{"compound": "L12 AlPt3(111)", "system": "6.7 Å film", "method": "PBE", "work function [eV]": 5.1}
{"compound": "trigonal Ga2InN3(10-10)", "space_group": "P-3m1, trigonal", "system": "5.3 Å film", "method": "LDA", "work function [eV]": 3.8}
{"compound": "rock-salt tin selenide(110)", "system": "6.3 Å film", "method": "PBE", "work function [eV]": 4.1, "measured": "SnSe (Pnma): work function = 3.9 eV"}
{"compound": "monoclinic FeS4Ti2(001)", "space_group": "C2/m, monoclinic", "system": "5.1 Å film", "method": "PBEsol", "remark": "doubtful", "work function [eV]": 5.1}
{"compound": "CsCl-type GdCd", "space_group": "Pm-3m", "system": "(110) surface, 5.3 Å film", "method": "PBEsol", "work function [eV]": 3.4}
{"compound": "rhombohedral Ca2N (dicalcium nitride)", "space_group": "R-3m, rhombohedral", "system": "(11-20) surface, 10.7 Å film", "method": "PBE", "work function [eV]": 2.3, "measured": "Ca2N (R-3m): work function = 3.5 eV (photoemission)"}
{"compound": "monoclinic Ag2In5(001)", "space_group": "C2/m, monoclinic", "system": "7.1 Å film", "method": "r2SCAN", "work function [eV]": 4.3}
{"compound": "Ag3Mg", "system": "thin (100)-oriented layer, about 8 Å thick, with Zn for the outermost Mg", "method": "LDA", "work function [eV]": 4.7}